1. Ag2Cu2O2(SeO3) (P-1): r2SCAN+rVV10 volume 13.0 Å³ per atom
2. TbTiVN4 (Cmc21): DFT-r2SCAN volume 10.7 Å³ per atom
3. tetragonal CuCdO₂ (I4₁/amd, No. 141): DFT-r2SCAN volume 11.8 Å³ per atom
4. orthorhombic SrNi₄Si (Cccm, No. 66): DFT-r2SCAN volume 14.2 Å³ per atom
5. monoclinic zinc orthotellurate (Zn₃TeO₆) (C2/c, No. 15): DFT-r2SCAN volume 11.3 Å³ per atom; vs measured: volume = 11.32 Å³/atom (293 K, diffraction)
6. orthorhombic Cs₄CuGaSe₄ (I222, No. 23): r2SCAN+rVV10 volume 34.7 Å³ per atom
7. orthorhombic BiPtAlSe₄ (Cmc2₁, No. 36): r2SCAN+rVV10 volume 24.9 Å³ per atom
8. rhombohedral Y₂CoRu₃ (R-3m, No. 166): DFT-r2SCAN volume 17.1 Å³ per atom
9. MnOs (Pm-3m): DFT-r2SCAN volume 13.4 Å³ per atom
10. tetragonal Er₂FeNiC₂ (P4₂/mmc, No. 131): DFT-r2SCAN volume 14.9 Å³ per atom
11. ZrNbCo4Sn2 (P4/mmm): r2SCAN+rVV10 volume 14.8 Å³ per atom
12. AgCuPO4 (P-1): r2SCAN+rVV10 volume 12.3 Å³ per atom; vs measured: AgCuPO4 (P21/c): volume = 11.65 Å³/atom (293 K, diffraction)
13. Ca4BiSbTe (I212121): optB86b-vdW volume 30.3 Å³ per atom
14. monoclinic TiW₂O₆ (P2₁/c, No. 14): DFT-r2SCAN volume 10.9 Å³ per atom
15. orthorhombic Be₃In₂O₄ (C222₁, No. 20): DFT-r2SCAN volume 11.2 Å³ per atom
16. CsSr4YAs4 (Cm), no spin: DFT-r2SCAN volume 35.7 Å³ per atom
17. monoclinic MgAlSb (Cm, No. 8): r2SCAN+rVV10 volume 25.3 Å³ per atom
18. triclinic MgGaAt₅ (P-1, No. 2): r2SCAN+rVV10 volume 43.1 Å³ per atom
19. tetragonal VNiPt₂ (I4/mmm, No. 139): DFT-r2SCAN volume 13.5 Å³ per atom
20. Rb2CuFeCl6 (Fm-3m): r2SCAN+U+rVV10 volume 23.4 Å³ per atom
21. cubic TiCo₇ (Fm-3m, No. 225): DFT-r2SCAN volume 11.3 Å³ per atom
22. orthorhombic Ba₃NiTe₄ (Pmmn, No. 59): DFT-r2SCAN volume 37.5 Å³ per atom
23. MnCoGe2 (P21/m): DFT-r2SCAN volume 14.5 Å³ per atom
24. triclinic GeSb₂Se₇ (P1, No. 1): r2SCAN+rVV10 volume 27.6 Å³ per atom